GW (G₀W₀@PBE) run on AlN (space group Fm-3m) finished: calculated E_gap = 6.1 eV [experiment: AlN (phase not stated): band gap 6.2 eV (298 K, second group's measurement, ±0.1 eV, optical absorption)]
HSE06 hybrid DFT run on SbFeO3 (space group R3c, No. 161), +1% (0001) biaxial strain finished: calculated E_gap = 3.1 eV
DFT (PBE) run on ordered Na3OCl0.5I0.5 (space group P4/mmm, No. 123) finished: calculated E_gap = 2.0 eV
DFT (PBE) run on cubic calcium titanium trioxide finished: calculated E_gap = 1.9 eV [experiment: CaTiO3 (Pnma): band gap 3.5 eV (approximate value)]
r2SCAN meta-GGA run on ordered Hf0.25Zr0.75Se2 (space group R-3m, No. 166), applied [0001]–[1-100] shear of +1.8% finished: calculated E_gap = 0.0 eV
DFT (PBEsol) run on Ti2CO2 (space group I-4m2, No. 119), pressure: 3 GPa finished: calculated E_gap = 0.7 eV
GW (G₀W₀@PBEsol) run on NbTlC2 (space group P63mc, No. 186) finished: calculated E_gap = 0.4 eV
HSE06@PBE run on ordered Hf0.25Zr0.75O2 (space group P-4m2, No. 115) finished: calculated E_gap = 6.2 eV
r2SCAN meta-GGA run on MoTiSe2Te2, two-dimensional crystal finished: calculated E_gap = 0.0 eV
WC run on Al6ZnSiN8 (space group Pm, No. 6) finished: calculated E_gap = 2.8 eV
HSE06@PBE run on ordered Hf0.5Zr0.5S2, two-dimensional crystal finished: calculated E_gap = 2.0 eV
HSE06@PBE run on ZnAl2O4 (zinc aluminate), two-dimensional crystal finished: calculated E_gap = 3.7 eV
r2SCAN meta-GGA run on ZrO2 (zirconium(IV) oxide) (space group P42/nmc, No. 137), uniaxial [110] strain of +0.5% finished: calculated E_gap = 4.5 eV [experiment: unstrained ZrO2 (tetragonal, P42/nmc): band gap 5.8 eV]
r2SCAN meta-GGA run on ordered Ba0.5Sr0.5SnS3 (space group Imm2, No. 44) finished: calculated E_gap = 0.2 eV
HSE06@PBE run on thortveitite-type indium pyrosilicate, uniaxial [100] strain of -2.4% finished: calculated E_gap = 4.7 eV
r²SCAN+rVV10 run on ordered WSe0.75Te1.25 (space group P3m1, No. 156) finished: calculated E_gap = 0.7 eV
GW (G₀W₀@PBE) run on MgHfO3 (magnesium hafnate) (space group P4mm, No. 99) finished: calculated E_gap = 3.5 eV
HSE06@PBE run on PbSiCl6 (space group C2, No. 5), uniaxial [100] strain of +2.4% finished: calculated E_gap = 4.6 eV
HSEsol run on AlGaScN3 (space group P3m1, No. 156) finished: calculated E_gap = 2.5 eV
PW91 run on HfZrN2 (space group P4/mmm), +1.6% biaxial strain in the (001) plane, other dimensions held finished: calculated E_gap = 0.0 eV
r2SCAN meta-GGA run on In2Te5 (diindium pentatelluride) (space group I4/m, No. 87) finished: calculated E_gap = 1.4 eV
DFT-LDA run on SrRuO3 (space group Cmcm) finished: calculated E_gap = 0.0 eV [experiment: SrRuO3 (Pnma): band gap 0 eV (a metal, no gap)]
DFT (PBE) run on Ti2ZrSi2Ge (space group Cmmm, No. 65), pressure: 15 GPa finished: calculated E_gap = 0.0 eV
HSE06@PBE run on orthorhombic silicon(IV) selenide (space group Ibam, No. 72) finished: calculated E_gap = 2.6 eV [experiment: SiSe2 (phase not stated): band gap 2.4 eV]
HSE06@PBE run on monoclinic InGaO3 (space group C2/m), at 10 GPa finished: calculated E_gap = 3.5 eV [experiment: InGaO3 (β-Ga2O3 type, C2/m) at ambient pressure: band gap 3.3 eV (approximate)]
DFT (PBE) run on SnScSbS4 (space group I-4m2) finished: calculated E_gap = 0.0 eV
PBE0+D4 run on LiCuIn2S4 (space group I-4) finished: calculated E_gap = 2.5 eV
HSE06 hybrid DFT run on rhombohedral barium metatitanate (space group R3m, No. 160) finished: calculated E_gap = 3.7 eV [experiment: BaTiO3 (P4mm): band gap 3.2 eV]
DFT (PBEsol) run on ordered Ge0.5Si0.5O2 (space group P321, No. 150), ordered P321 structure with 62% unlike-atom pairs finished: calculated E_gap = 3.8 eV
HSE06@PBE run on YSiGeNbS8 (space group I-4m2, No. 119) finished: calculated E_gap = 1.6 eV
DFT (PBE) run on Mg3PAs (space group Cmme, No. 67) finished: calculated E_gap = 0.5 eV
DFT (PBE) run on In3AlP4 (space group I212121) finished: calculated E_gap = 1.2 eV [experiment: In3AlP4 (alloy, P63mc): band gap 2.05 eV (nanostructure, 300 K, cathodoluminescence)]